First-principles data

Q: What does r²SCAN give for RuSeS(110) surface (P213)?
A: The surface formation energy is 1.42 J/m2.

Task: estimate the r²SCAN result for ZrAg2(112) surface (I4/mmm).
Answer: WF 3.67 eV

Experimentally, PbF4 (I4/mmm) has a volume of 14.48 Å³/atom (diffraction).
Q: What does optB86b-vdW give for PbF4 (I4/mmm)?
A: The cell volume per atom is 15.0 Å^3/atom.

Q: What does r²SCANh give for Ga2GeSi2As2Se2 (P21)?
A: The ΔEf is -0.31 eV per atom.

Q: What does r²SCAN+rVV10, for the best-conducting or the mean polarisation give for Pt2AuIn3Sn3 (P3m1) (remark: above a zero of ε1 at 1.61 eV that is too damped to count)?
A: The Epl of the lowest plasmon mode (best-conducting or average polarization) is 13.43 eV.

Task: estimate the r²SCAN+rVV10 result for Cd2Ge2Te3Se (R3m).
Answer: bulk modulus B 44 GPa

Q: What does r²SCAN give for KLa2Mn2O7 (I4/mmm)?
A: The light transmittance τv of a layer of thickness 10 nm under daylight illumination is 68 %, the Q_LSP (−ε′/ε″) at 633 nm is 0.00, the reflectance at 633 nm is 23 %, the difference in %R between polarizations (λ = 633 nm) is 7 points, the average interband ε2 from 800 to 2500 nm is 2.8 and the mean absorption cross section per unit volume of a small sphere in water at wavelengths from 700 to 1350 nm is 3.1 μm² per μm³.

Q: What does r²SCAN give for CdIn2TiO6 (R3)?
A: The magnetic moment is 0.00 μB per atom.

Task: estimate the GGA-PBEsol result for BaZn(BO3)F (P-6).
Answer: mass per unit volume 4.96 g/cm³ and energy relative to competing phases 26 meV atom⁻¹

Q: What does r²SCAN give for the (13-1) surface of Cs3AlO3 (C2/m) (remark: perhaps lowered by a distortion)?
A: The surface formation energy is 0.21 J/m2.

Q: What does r²SCAN give for ScGe3 (Cmcm)?
A: The cell volume per atom is 18.5 Å^3/atom.

Task: estimate the Boltzmann equation in r²SCAN+U result for ZrV3O8 (Pc) (temperature: 300).
Answer: average frequency-normalised phonon broadening at room temperature at the r2SCAN+U level 1.8 % and relative contribution of phonon coherences to the lattice thermal conductivity at room temperature (BTE, r2SCAN+U) 12.94 %

Task: estimate the r²SCAN result for AlRe3O12(301) surface (Ia-3) (remark: perhaps lowered by a distortion).
Answer: surface formation energy 0.47 J/m2

Task: estimate the ensemble Monte Carlo (on r²SCAN's valleys corrected by HSE06, with an input set by hand) result for MgIn2S4 (Imma) (bands: hse06, direction: fastest, kelvin: 300, field: 100, length: 50, mass: 0.3) (remark: with an input chosen by hand).
Answer: average electron transit velocity for the first 50 nm traveled in a 100 kV/cm field 0.98 10⁷ cm/s and electron drift mobility in the field direction from Monte Carlo simulation 150 cm² V⁻¹ s⁻¹

In experiments on GaAs (cubic, F-43m), the density is 5.3 g/cm³ (single crystal).
Q: What does r²SCAN give for wurtzite GaAs (P63mc)?
A: The mass per unit volume is 5.28 g/cm³ and the energy relative to competing phases is 11 meV atom⁻¹.

Q: What does the bands' velocities (r²SCAN, with PBEsol's spin-orbit correction) give for ZrGeSb (P4/nmm) (spin-orbit: if heavy)?
A: The plasma frequency (r2SCAN, with any SOC correction) is 4.33 eV.

Q: What does derived from AMSET without the carriers' screening of phonons (r²SCAN's bands fitted to HSE06's, with spin-orbit coupling), and from the phonons' Boltzmann equation (r²SCAN+rVV10) give for Cu2TiSe3 (Pmmn) (temperature: 300)?
A: The figure of merit zT at 600 K and optimal hole doping, with κl scaled from its 300 K value is 0.59.

Experiment gives FePS3 (C2/m) a density of 3.1 g/cm³ (X-ray density, X-ray diffraction).
Q: What does r²SCAN+rVV10 give for FePS3 (C2/m)?
A: The mass per unit volume is 3.14 g/cm³, the energy relative to competing phases is 13 meV atom⁻¹ and the cohesive energy Ec is 3.94 eV per atom.

Task: estimate the r²SCAN+rVV10 result for BaMgBi2 (I4/mmm).
Answer: computed energy band gap 0.00 eV

Task: estimate the Boltzmann equation in PET-MAD, on a structure that the potential relaxed and DFT didn't result for ZnSi2Se (R3m) (temperature: 300, grain: 20).
Answer: average lattice thermal conductivity at room temperature for a grain size of 20 nm (BTE, machine-learning potential) 4.85 W m⁻¹ K⁻¹

Q: What does r²SCAN+rVV10 give for ZnBe3Te4 (I-42m) (temperature: 300)?
A: The lattice thermal conductivity along [001] at room temperature obtained by solving the BTE with r2SCAN force constants is 21.20 W m⁻¹ K⁻¹.

Task: estimate the r²SCAN result for ScGaAl2 (P4/mmm).
Answer: mass per unit volume 4.16 g/cm³, energy relative to competing phases 0 meV atom⁻¹, cohesive energy Ec 4.01 eV per atom and electronic DOS g(EF) 0.30 per eV per atom

Task: estimate the r²SCAN result for Sc2Ga3HO6F (P2/m).
Answer: ΔEf -2.58 eV per atom

Experimentally, SnTe (Fm-3m) has a density of 6.44 g/cm³ and a cohesive energy of 568 kJ/mol (heats of formation).
Q: What does r²SCAN+rVV10 give for SnTe (Pnma)?
A: The mass per unit volume is 6.35 g/cm³, the energy relative to competing phases is 13 meV atom⁻¹ and the cohesive energy Ec is 3.26 eV per atom.